Task: estimate the GFN1-xTB (tight binding) result for a sheet of Ge.
Answer: D(E) averaged from about 0.2 eV below to about 0.2 eV above E_F 0.086 states/eV per atom

Task: estimate the PET-OMAD-S (machine-learned potential) result for ordered Hf0.5Ti0.5N (space group P-6m2, No. 187).
Answer: bulk modulus K 243 GPa

Q: What does rev-vdW-DF2 give for ScGe2GaTe5 (space group P3m1, No. 156) (fixed ScGe2SbTe5 cell)?
A: The calculated band gap E_g is 0.00 eV.

Q: What does HSE06@PBE give for ZrHfCa2O6 (space group I4/m, No. 87) (fixed Sr2HfZrO6 cell)?
A: The calculated minimum direct band gap is 5.811 eV.

Task: estimate the rev-vdW-DF2 result for WZrSe4 (space group P2/m, No. 10).
Answer: D(E) averaged from about 0.2 eV below to about 0.2 eV above E_F 0.547 states/eV per atom

Task: estimate the PET-OMat-S (machine-learned potential) result for TaNb3N4 (space group C2) (C2 order with 44% unlike pairs).
Answer: formation energy -1.16 eV atom⁻¹

Task: estimate the SevenNet-l3i5 (machine-learned potential) result for MgBaOSe (space group Pm, No. 6) (remark: without LO-TO splitting).
Answer: maximum zone-center phonon frequency (no LO-TO splitting) 555 1/cm

Task: estimate the DFT-PBEsol result for TaVB2 (space group R-3m) (on the lattice of TaVC2).
Answer: D(E) averaged from about 0.2 eV below to about 0.2 eV above E_F 0.231 states/eV per atom and mean carrier speed at the Fermi energy 4.998 10⁵ m/s

Q: What does RPBE give for cubic rubidium germanium iodide?
A: The formation energy is -0.94 eV atom⁻¹.

Task: estimate the PBE+D3(BJ) result for MoTa4S8 (space group P-3m1, No. 164) (+2.25% strain along the [0001] axis, no transverse cell relaxation).
Answer: avg. NN distance r_NN 2.466 Å, min. Ta–1NN distance 2.461 Å and first-shell Ta bond distance (max.) 2.477 Å

Q: What does SevenNet-l3i5 (machine-learned potential) give for Re3MoS4Te4 (space group R3m, No. 160) (remark: without LO-TO splitting)?
A: The maximum zone-center phonon frequency (no LO-TO splitting) is 411 1/cm.

Task: estimate the PET-OMat-S (machine-learned potential) result for GeCuTe2 (space group P4/mmm, No. 123).
Answer: average volume per atom 23.7 Å^3/atom

Task: estimate the PET-OMat-S (machine-learned potential) result for Sn2GeSi3N8 (space group Pm, No. 6).
Answer: average volume per atom 12.8 Å^3/atom

Task: estimate the DFT (LDA) result for Ge2VSbTe5 (space group P3m1, No. 156) (under uniaxial strain of -0.5% in the [11-20] direction).
Answer: D(E) averaged from about 0.2 eV below to about 0.2 eV above E_F 0.449 states/eV per atom, spin polarization ratio near the Fermi energy 91.38 % and highest spin magnetic moment among all atomic sites 2.605 Bohr magnetons

Q: What does MACE-MPA-0 (machine-learned potential) give for a 2D form of InI (indium(I) iodide)?
A: The lowest zone-center optical phonon frequency (negative if imaginary) is 25.65 1/cm.

Q: What does HSE06@PBE give for a 2D form of ordered W0.25Mo0.75O3 (biaxial strain ε_∥ = +1%)?
A: The calculated minimum direct band gap is 4.269 eV.

Task: estimate the non-SCC DFTB (tight binding) result for rock-salt silicon carbide (space group Fm-3m, No. 225) (+3% equibiaxial strain in (001)) (remark: without LO-TO splitting).
Answer: maximum zone-center phonon frequency (no LO-TO splitting) 905 1/cm
When unstrained SiC (3C (zinc blende), F-43m) is measured, the highest zone-centre phonon is 797.5 cm⁻¹ (292 K, FTIR reflectance).

Q: What does PW91 give for ScAlN2 (space group P4/mmm)?
A: The G_VRH is 169.2 GPa, the Young's modulus E in the Hill approximation is 402.4 GPa, the elastic modulus C11 is 467.6 GPa, the elastic modulus C12 is 51.63 GPa and the elastic modulus C13 is 131.7 GPa.

Q: What does PET-OMat-S (machine-learned potential) give for HfZrN2 (space group Pmmn)?
A: The average volume per atom is 11.9 Å^3/atom.

Q: What does PBE+U give for MoNi6O12 (space group R-3, No. 148)?
A: The average volume per atom is 10.2 Å^3/atom.

Q: What does MACE-MPA-0 (machine-learned potential) give for MoWTa (space group Fmm2, No. 42) (+3% equibiaxial strain in (001))?
A: The average volume per atom is 17.1 Å^3/atom.

Q: What does HSE06@PBE give for SiGeAs2O (space group P21)?
A: The calculated band gap E_g is 1.49 eV.

Task: estimate the DFT-PBEsol result for Cr4MgS6 (space group R-3, No. 148).
Answer: ρ 4.265 g cm⁻³, avg. NN distance r_NN 2.352 Å, lattice parameter along the a axis 5.877 Å, c 16.58 Å and mean distance between the chromium site and the 6 closest atoms 2.387 Å

Task: estimate the DFT-PBE result for SnAuPt2 (space group Fm-3m, No. 225).
Answer: ρ 16.66 g cm⁻³, avg. NN distance r_NN 2.838 Å, lattice parameter along the a axis 6.553 Å and mean distance between the platinum site and the 8 closest atoms 2.838 Å